We ran HSE06@PBE on hexagonal Na2Se (space group P63/mmc, No. 194) (at the lattice parameters of Na2S) and found that its calculated band gap Eg is 2.35 eV.
When monoclinic TaNb5C5 (space group Cm, No. 8) is calculated with PET-OMat-S (machine-learned potential), the volume is 12.4 Å^3/atom.
When tetragonal YSi2NbO8 (space group I-4m2, No. 119) is calculated with GGA-PBE (remark: doubtful: it includes the strain energy of another functional's geometry), the ΔEf is -2.91 eV/atom.
We ran LDA on cubic TiN (space group Fm-3m, No. 225) (at the lattice parameters of ScN) and found that its density of states N(E) averaged over approximately EF ± 0.2 eV is 0.505 states/eV per atom, its Fermi velocity averaged over the Fermi surface is 6.123 10⁵ m/s, its GH is 121.9 GPa, its Young's modulus E in the Hill approximation is 280.7 GPa, its second-order elastic constant C11 is 256.1 GPa and its second-order elastic constant C12 is 73.15 GPa. Experimentally, unstrained TiN (Fm-3m) has a shear modulus of 210 GPa (polycrystal, 298 K) and a Young's modulus of 440 GPa. Experimentally, unstrained TiN (cubic, Fm-3m) has a C11 of 625 GPa and a C12 of 165 GPa.
When monoclinic Pt4Ge3 (space group C2/m, No. 12) is calculated with GGA-PBE, the average distance from the Pt site to the atoms in its nearest-neighbour shell is 2.880 Å.
We ran GFN1-xTB (tight binding) on trigonal InGaPAs (space group P3m1, No. 156) (biaxial ε∥ = -1.2%, (0001) plane) and found that its volume is 24.0 Å^3/atom.
When trigonal MgCuZn4O6 (space group P3m1, No. 156) is calculated with r²SCAN (remark: doubtful), the density of states N(E) averaged over approximately EF ± 0.4 eV is 0.184 states/eV per atom and the spin polarization near the Fermi level is -80.48 %.
When zinc-blende GaAs (space group F-43m) (-0.8% uniaxial strain along [110]) is calculated with LDA, the strain-induced change in total energy is 0.544 meV/atom and the uniaxial normal stress (compression negative) is -0.977 GPa.
When L10 MnGa (space group P4/mmm) is calculated with LDA, the volume is 12.3 Å^3/atom.
When a sheet of GeSSe (at the lattice parameters of TiSSe) is calculated with GGA-PBE (remark: doubtful), the work function Φ is 5.76 eV.
We ran GGA-PBE on PbSb2O6-type SrSb2O6 (space group P-31m, No. 162) (+3% (0001) biaxial strain, out-of-plane dimension fixed) and found that its average nearest-neighbour interatomic distance is 2.118 Å, its minimum first-shell distance around Sr is 2.650 Å and its distance from Sr to its farthest first-shell neighbor is 2.650 Å.
We ran MS2 on perovskite RbMnF3 (space group Pm-3m) and found that its net magnetic moment μ is 0.00 Bohr magnetons per atom.
When CdSn2Se2Te (space group C2) (C2 order with 50% unlike pairs) is calculated with GGA-PBEsol, the density of states N(E) averaged over approximately EF ± 0.4 eV is 0.169 states/eV per atom and the total energy with respect to the Imm2-ordered phase is -0.913 meV/atom.
We ran PBE0@PBE on a sheet of SnPtS3Se (+1.5% uniaxial strain along a shortest lattice vector) (remark: doubtful) and found that its EA is 4.51 eV.
When GeScSbTe4 (space group I-4m2) (-0.75% uniaxial strain along [001]) is calculated with LDA, the strain-induced change in total energy is 0.565 meV/atom and the uniaxial normal stress (compression negative) is -0.847 GPa.
When InB2N3 (space group C2/m) is calculated with LDA (remark: doubtful: it includes the strain energy of another functional's geometry), the ΔEf is -0.59 eV/atom.
When monoclinic Li2TaNbO6 (space group C2, No. 5) is calculated with GGA-PBEsol, the cell length a is 5.040 Å, the unit-cell parameter b is 9.594 Å, the c-axis length is 5.045 Å, the density is 5.349 g/cm3 and the average nearest-neighbour interatomic distance is 1.978 Å.
When tetragonal LaCo2B2 (space group I4/mmm, No. 139) (biaxial ε∥ = +0.8%, (001) plane) is calculated with r²SCAN, the out-of-plane strain normal to (001) is -0.624 %.
We ran GGA-PBE on trigonal Zr2TiO6 (space group P-3m1, No. 164) and found that its volume is 10.6 Å^3/atom.
When hexagonal Mg3Au (space group P63/mmc, No. 194) is calculated with EAM (force field), the volume is 22.7 Å^3/atom. When it is measured, the volume is 19.72 Å³/atom (diffraction).
When rhombohedral ScInN2 (space group R-3m, No. 166) is calculated with r²SCAN, the static k value is 40.2.
When trigonal AuAgBrI (space group P3m1, No. 156) is calculated with PET-MAD-S 1.6+D3(BJ) (machine-learned potential), the minimum optical phonon frequency ω_min at the Γ point (imaginary modes negative) is -48.52 1/cm.
When monoclinic Ga2AlNAs2 (space group Cm, No. 8) is calculated with PET-OMat-S (machine-learned potential), the GH is 50.12 GPa, the Young's modulus E in the Hill approximation is 124.6 GPa, the polycrystalline Poisson's ratio ν (Hill average) is 0.242, the longitudinal sound velocity vl (polycrystalline) is 5.513 km s⁻¹, the aggregate shear-wave velocity VS is 3.215 km s⁻¹ and the elastic Debye temperature θD is 398.9 K.
We ran rev-vdW-DF2 on orthorhombic GeF2 (space group P212121, No. 19) (biaxial ε∥ = -1%, (100) plane) and found that its cell length a is 4.641 Å, its unit-cell parameter b is 5.141 Å, its c-axis length is 7.878 Å, its density is 3.910 g/cm3, its average nearest-neighbour interatomic distance is 1.910 Å and its minimum first-shell distance around F is 1.904 Å. Measurements on GeF2 (P212121) find a = 4.682, b = 5.158, c = 8.312 Å (diffraction, on the paper's own axes). Measurements on unstrained GeF2 (orthorhombic, P212121) find a density of 3.64 g/cm³ (298 K).
We ran optB86b-vdW on a sheet of Ti2SSe2Te and found that its density of states N(E) averaged over approximately EF ± 0.2 eV is 0.321 states/eV per atom.
When a sheet of MoO3 is calculated with TPSS, the ionization potential is 8.56 eV.
We ran GGA-PBE on orthorhombic LaLuAl2O6 (space group Imm2, No. 44) (remark: doubtful) and found that its direction-averaged hole mass mh (harmonic mean) is 0.998 m_e.
We ran GFN1-xTB (tight binding) on rhombohedral In2GaAl2P5 (space group R3m, No. 160) (biaxial ε∥ = +1%, (10-10) plane) and found that its strain-induced change in total energy is 1.869 meV/atom and its ⟨σ∥⟩ (tension positive) is 1.252 GPa.
We ran WC on trigonal LaPIn2O6 (space group P-3m1, No. 164) and found that its electron band mass is 1.34 m_e.
We ran PBE+U on rhombohedral Cu3Co3WO8 (space group R-3m, No. 166) and found that its cell length a is 6.172 Å and its c-axis length is 15.27 Å.
We ran GGA-PBEsol on Ga2AlPAs2 (space group P3m1) (+0.75% biaxial strain in the (11-20) plane) (remark: without LO-TO splitting) and found that its top zone-centre optical mode is 408 1/cm.
When monoclinic MgZn3S2Se2 (space group Pm, No. 6) ([001], [100] shear strain component = +3.6%) is calculated with GGA-PBE, the average nearest-neighbour interatomic distance is 2.412 Å, the minimum first-shell distance around Mg is 2.440 Å and the distance from Mg to its farthest first-shell neighbor is 2.538 Å.